First-principles data

Compound	Space group	Theory	Remark	Result	experiment
VCl3	P-1	HSE06	-	calculated minimum vertical gap between the valence and conduction bands 2.86 eV	VCl3 (R-3): band gap 2.08 eV (film, 1 layer, 4.3 K, scanning tunnelling spectroscopy)
Ho2(CO3)(OH)4	P21/c	r2SCAN+rVV10	-	m$_e$* 0.65 m₀	-
BiRh$_4$Ba$_2$Sb$_3$	P$\bar{4}$m2	r²SCAN	-	ρλ product along the least favorable axis 67.5 ×10⁻¹⁶ Ω m²	-
AgEuRaS$_3$	C2/m	r2SCAN+rVV10	-	ρλ product along the least favorable axis 128 ×10⁻¹⁶ Ω m²; spin polarisation of the current 97 %	-
Na2Ga2Te3	C2/m	r2SCAN+rVV10 shifted to the HSE06 gap	-	calculated onset energy in excess of the band gap E$_g$ 0.22 eV; direct absorption edge (α = 10 μm⁻¹) 2.59 eV; direct-transition absorption coefficient α(589 nm) 0.97 per μm; ideal solar cell efficiency for a 0.5 μm thick absorber with direct absorption only 19.1 %	-
CoMnYC$_2$	I$\bar{4}$m2	r²SCAN	-	shear elastic modulus 64.2 GPa; E-modulus 170 GPa; Poisson ratio 0.33; mass per unit volume 6.59 g/cm³; bulk modulus 163 GPa; universal anisotropy index A^U 1.3	-
NdCsP$_4$O$_{12}$	P2$_1$	r²SCAN	4f levels left out	energy above the convex hull 7 meV/atom; mass per unit volume 3.42 g/cm³	-
PuSI	Pmmn	r2SCAN+rVV10	-	n(Pu 6d) per atom summed over filled states 2.0; n(Pu 5f) per atom summed over filled states 5.3; mean energy of the filled plutonium 5f states measured from the valence band edge -1.11 eV; n(S 3p) per atom summed over filled states 4.5; mean energy of the filled sulfur 3p states measured from the valence band edge -3.42 eV; n(I 5p) per atom summed over filled states 5.2	-
TbPtP	P-6m2	r²SCAN	4f levels left out	calculated energy gap including spin-orbit interaction 0.00 eV	-
Ag$_2$LaKSb$_2$	P$\bar{3}$m1	r2SCAN+rVV10	-	electron effective mass in the ab plane 0.54 m₀; electron effective mass along c 0.87 m₀	-
Ir$_2$NiSc$_3$	Cmmm	r²SCAN	-	ΔE$_f$ -0.91 eV atom⁻¹	-
TiS$_2$	R$\bar{3}$m	r2SCAN+rVV10	-	Ti-site V$_{zz}$ -1.72 ×10²¹ V/m²; Ti quadrupolar asymmetry parameter η$_Q$ 0.00; magnitude of the Ti quadrupole coupling constant 10.3 MHz; highest nuclear quadrupole resonance frequency of titanium 2.21 MHz	-
Hf$_6$ScN$_8$	Fm$\bar{3}$m	r²SCAN	-	L* (CIELAB colour) 51; color coordinate a* 15; color parameter b* 19; chroma C* 24	-
Rb4OICl	Cmcm	r2SCAN+rVV10	-	magnitude of the I quadrupole coupling constant 70.1 MHz; highest nuclear quadrupole resonance frequency of iodine 20.6 MHz; Cl-site V$_{zz}$ -0.77 ×10²¹ V/m²; Cl quadrupolar asymmetry parameter η$_Q$ 0.61; magnitude of the Cl quadrupole coupling constant 1.51 MHz; highest nuclear quadrupole resonance frequency of chlorine 0.801 MHz	-
Fe$_2$MgB$_4$	Immm	r²SCAN	-	mean atoms-in-molecules (AIM) charge on Mg 1.68 e; mean atoms-in-molecules (AIM) charge on Fe 0.52 e; mean atoms-in-molecules (AIM) charge on B -0.68 e	-
La3ZnGa	Cmcm	r²SCAN	-	net magnetic moment μ 0.23 Bohr magnetons per atom	-